At the MACE-MPA-0 (machine-learned potential) level, Sr2Pb2SiGe in No. 31 shows a bulk modulus B_0 of 38 GPa.
According to PET-MAD-S 1.6 (machine-learned potential), PdCuSn in No. 139 has an elastic constant C44 of 38.95 GPa, a polycrystalline Poisson's ratio ν (Hill average) of 0.358, a longitudinal acoustic velocity (polycrystalline average) of 4.053 km/s, a transverse acoustic velocity v_T in polycrystalline form of 1.906 km/s and a θ_D from elastic constants of 249.6 K.
According to r²SCAN, a substitutional Cr impurity at the Mg site (Cr_Mg) in zincblende magnesium selenide (1-in-27 replacement) (remark: doubtful: the run may have ended in a false, metastable or unconverged electronic or spin state) has a calculated largest gap near E_F of 1.715 eV and a calculated E_LUMO − E_HOMO of 0.000 eV. Experiment gives undoped MgSe (zincblende, F-43m) a band gap of 4.0 eV.
According to HSE06, Hf3WC4 (010) in No. 12 (6.4 Å thick film) has a vacuum work function of 3.66 eV.
At the HSE06 level, a neutral F vacancy in NaSnGaF6 in P312 (27-atom cell, from the pure elements) shows an E_form of 5.46 eV.
At the HSEsol+SOC level, AgVF6 (100) in No. 12 (11.8 Å thick film) shows a calculated VBM–CBM gap of 2.08 eV.
At the r²SCAN level, a substitutional Bi impurity at the Si site (Bi_Si) in LaCu2GeSi in No. 107 (1-in-5 replacement) shows a substitutional energy of 0.68 eV.
At the PBEsol level, trizinc diantimonide (100) in No. 2 (4.2 Å thick film) shows an electron affinity (EA) of 3.55 eV.
At the PBEsol level, La3LuO6 in No. 8 shows a m_e* of 1.45 m_e.
At the PBEsol level, SrZn2 (10-10) in No. 194 (10.0 Å thick film) shows a surface energy per unit area of 0.61 J/m².
According to r²SCAN, RhCoZnGa in F-43m has a density of states N(E) averaged over approximately E_F ± 0.4 eV of 0.478 states/eV per atom.
At the HSE06 level, the (001) surface of Ti4MoN4 in I4/m (8.4 Å film) (remark: doubtful: it includes the strain energy of another functional's geometry) shows a surface energy per unit area of 1.77 J/m².
At the PBEsol+DMFT level, Cr5Ir in P4/mmm shows a maximum PM-phase persistent d-shell moment of 0.916 Bohr magnetons and a largest instantaneous d-shell magnetic moment of 2.277 Bohr magnetons.
At the HSE06 level, a substitutional Sb impurity at the Ga site (Sb_Ga) in SC16 gallium(III) arsenide in No. 205 (1-in-32 replacement) shows a calculated largest gap near E_F of 0.439 eV and a calculated E_LUMO − E_HOMO of 0.439 eV. Experiment gives undoped GaAs (sphalerite, F-43m) a band gap of 1.43 eV (at Γ).
According to PBEsol, a substitutional Ti impurity at the Zr site (Ti_Zr) (14-fold site) in Zr5Al2Sn in No. 69 (1-in-20 replacement) has a substitutional energy of 0.24 eV.
According to PBEsol, a substitutional Au impurity at the Cu site (Au_Cu) in BaCuSn in No. 194 (1-in-8 replacement) has a substitutional energy of -0.96 eV.
According to WC, RbKAuBr4 in Pmmm has an enthalpy of formation of -1.17 eV/atom.
At the PBEsol level, LiPb11Cd4Te16 in Cm shows a length of lattice vector a of 8.905 Å, a b-axis lattice constant of 17.89 Å and a c lattice constant of 13.32 Å.
According to HISS, the neutral Bi self-interstitial (Bi_i) in PtPd3Bi8 in No. 148 (cell size N_atoms = 24) (remark: doubtful: the cells may differ in a second way, such as a distortion that only some of them made, so their differences needn't come from the stated change) has a density of states N(E) averaged over approximately E_F ± 0.4 eV of 0.393 states/eV per atom.
At the PET-OMat-S+D3(BJ) (machine-learned potential) level, Zn2TeS in P-4m2 shows an average volume per atom of 23.6 Å^3/atom.
At the PBEsol level, KIO3 in Pmn21 shows an average volume per atom of 17.0 Å^3/atom. As measured, KIO3 (P1) has a volume of 17.78 Å³/atom (diffraction).
According to HSE06, La2BiSn3O6Br3 in Cm has an enthalpy of formation of -2.00 eV/atom.
According to MS-B86bl, neutral Co on the Mg site (Co_Mg) in MgRhCoSi in No. 216 (32-site supercell, all Δμ = 0 relative to the elemental phases) (remark: doubtful: it includes the strain energy of another functional's geometry) has an E_form of 0.46 eV.
According to HSE06, the (10-10) facet of cesium hexachloroplumbate(IV) in No. 164 (6.3 Å thick film) has an average nearest-neighbor distance ⟨d_NN⟩ of 2.758 Å, a film thickness (nucleus to nucleus) of 3.821 Å and a minimum distance between any two atoms of 2.500 Å.
According to PET-OMat-S (machine-learned potential), the neutral Al vacancy (V_Al) in PtAuAl4 in No. 123 (24-site supercell, all Δμ = 0 relative to the elemental phases) has an E_form of 1.87 eV.
At the vdW-DF3-opt2 level, AgGa2AsSe2 (100) in No. 119 (8.0 Å thick film) (remark: doubtful: it includes the strain energy of another functional's geometry) shows a surface energy per unit area of 0.52 J/m².
According to r²SCAN, a neutral B-on-N antisite in SrRh2B2N in I4/mmm (30-atom cell) has a mean outward relaxation of the nearest neighbours around the defect of 0.192 Å and a largest displacement of a host atom of 0.192 Å.
According to r²SCAN, Cd2Ge2P3As in C2 has an average volume per atom of 23.1 Å^3/atom.
At the r²SCAN level, a neutral Sb vacancy (site 2 of 2) in a sheet of Sb2S3 (30-atom cell, S-rich) shows an E_form of 1.36 eV.
At the r²SCAN-L level, a substitutional In impurity at the Zn site (In_Zn) (site 3 of 3) in Ca2Zn4Ga3Si in No. 115 (1-in-12 replacement) shows a density of states N(E) averaged over approximately E_F ± 0.4 eV of 0.306 states/eV per atom.
According to LDA, Ag3BrI2 in No. 8 has a calculated largest gap near E_F of 1.202 eV and a calculated E_LUMO − E_HOMO of 1.202 eV.
According to r²SCAN+SOC, neutral H at an interstitial site (H_i) in Ge4Si11C in No. 8 (cell size N_atoms = 32) has a density of states N(E) averaged over approximately E_F ± 0.4 eV of 0.078 states/eV per atom.